r2SCANh gives gudmundite (FeSbS) a calculated Eg of 1.41 eV.
r2SCAN gives chalcopyrite GaAgTe2 a mean atomic volume of 30.7 A^3/atom. Measurements on GaAgTe2 (I-42d) find a volume of 29.51 Å³/atom (diffraction).
DD-r2SCANH with spin-orbit coupling predicts that Bi2Sr3Na3P in P-62m, no. 189 has a DD-r²SCANH direct–fundamental gap difference Eg,dir − Eg of 0.00 eV.
r2SCAN+rVV10 predicts that Cd7HgTe8 in F-43m, no. 216 has a mean atomic volume of 34.6 A^3/atom.
r2SCAN predicts that PtTi15Si16 in Cm, no. 8 has a ΔEf of -0.74 eV per atom.
r2SCAN gives AlW5 in Cmmm, no. 65 an elastic shear modulus of 120 GPa and an elastic modulus (E) of 314 GPa.
r2SCAN+rVV10 predicts that interstitial O in Ga7InSb8 in F-43m, no. 216 (remark: with the framework broken) has a binding energy of an extra oxygen atom to the host lattice of 1.42 eV.
r2SCAN gives Zn3Ni4Mn in P4/mmm, no. 123 a net magnetization of 0.59 μ_B/atom.